First-principles data

compound	symmetry	system	expt.	functional	remark	result
high-pressure δ-V2O5	-	-	V2O5 (Pmmn): volume 12.91 Å³/atom (diffraction)	PBEsol	-	V/N 10 Å³/atom
α-SnSe	#62	-	bulk modulus 31 GPa (isothermal)	LDA	-	incompressibility 39 GPa
CoAl2	P-3m1	no spin	-	PBE	-	density of states within about 0.4 eV of the Fermi energy 0.714 states/eV per atom; E − E(FM start) 14.71 meV per Co atom
TiTaAlC	#186	-	-	optB88-vdW	-	density of states within about 0.2 eV of the Fermi energy 0.349 states/eV per atom
InGaN2	#26	uniaxial strain ε = -1.5% along [001]	-	PBE	-	V/N 14 Å³/atom
Sn2CdSeTe2	#156	-	-	PBE	-	incompressibility 45 GPa
NbMoCSi	#156	-	-	PBEsol	-	product of resistivity and electron mean free path in the ab plane 12.31 10⁻¹⁶ Ω m²; out-of-plane (c-axis) ρλ product 11.33 10⁻¹⁶ Ω m²
BP	#187	-	BP (cubic, F-43m): formation enthalpy -115.5 kJ/mol, or -0.5985 eV/atom (298 K)	SevenNet-l3i5 (machine-learned potential)	doubtful: it includes the strain energy of another functional's geometry	enthalpy of formation 0.0 eV atom⁻¹
MgFeO2	#166	uniaxial strain ε = +3% along [1-100]	-	PBE	-	total magnetic moment per atom 1.0 μ_B/atom
cotunnite-type ZrO2	-	-	-	TPSS	doubtful: it includes the strain energy of another functional's geometry	energy difference ΔE with respect to the fluorite structure 13.99 meV atom⁻¹
low quartz (SiO2)	-	-	-	PBEsol	doubtful	directional harmonic mean hole mass ⟨1/mh*⟩⁻¹ 3.294 m_0
Sn2GeGa5	#156	-	-	LDA	doubtful: it includes the strain energy of another functional's geometry	enthalpy of formation 0.1 eV atom⁻¹
SnS	#62	-	a = 11.4, b = 4.091, c = 4.21 Å (diffraction, on the paper's own axes), density 5.08 g/cm³ (orthorhombic)	PBEsol	-	a 11.14 angstrom; lattice constant b 3.988 angstrom; c-axis length 4.228 angstrom; theoretical density 5.332 g/cm^3; average nearest-neighbour interatomic distance 2.626 angstrom; shortest Sn nearest-neighbor distance 2.626 angstrom
InGaNAs	R3m	-	-	PBEsol	-	a 3.381 angstrom; c-axis length 18.99 angstrom; theoretical density 7.247 g/cm^3; average nearest-neighbour interatomic distance 2.381 angstrom
CdTe	#181	-	CdTe (F-43m): density 6 g/cm³ (300 K)	PBEsol	-	theoretical density 6.563 g/cm^3; average nearest-neighbour interatomic distance 2.837 angstrom; a 4.526 angstrom; c-axis length 10.27 angstrom; average Cd-site bond length (2 nearest neighbors) 2.837 angstrom
LiFeCO4	#62	-	-	r2SCAN	-	maximum atom-resolved spin moment 4.110 μ_B
Cd5Hg5S2Se8	#8	-	-	PBE	-	enthalpy of formation -0.4 eV atom⁻¹
L12 Ni3Pt	#221	-	-	PBEsol	-	V/N 12 Å³/atom
Cu3Au-type Nb3Si	-	-	-	PET-OMAD-S (machine-learned potential)	-	enthalpy of formation -0.3 eV atom⁻¹
Ga4Se3S	-	sheet	-	PBE	doubtful	VBM depth below vacuum 5.9 eV
GaBP2	#160	+1.6% equibiaxial strain in (0001)	-	r2SCAN+D3(BJ)	-	average electron effective mass 0.33 m_0
La5CoGe3	#193	-	-	PBE	-	enthalpy of formation -0.6 eV atom⁻¹
AlB3As4	#25	-	-	PBE+D3(BJ)	-	theoretical density 3.870 g/cm^3; average nearest-neighbour interatomic distance 2.011 angstrom; a 3.518 angstrom; lattice constant b 6.995 angstrom; c-axis length 6.261 angstrom; As-site bond distance averaged over the first neighbor shell 2.014 angstrom
YGaAlN3	#8	uniaxial strain ε = +1.5% along [001]	-	PET-MAD-S 1.6+D3(BJ) (machine-learned potential)	-	strain energy 1.895 meV atom⁻¹; axial stress under uniaxial loading (tensile positive) 3.155 GPa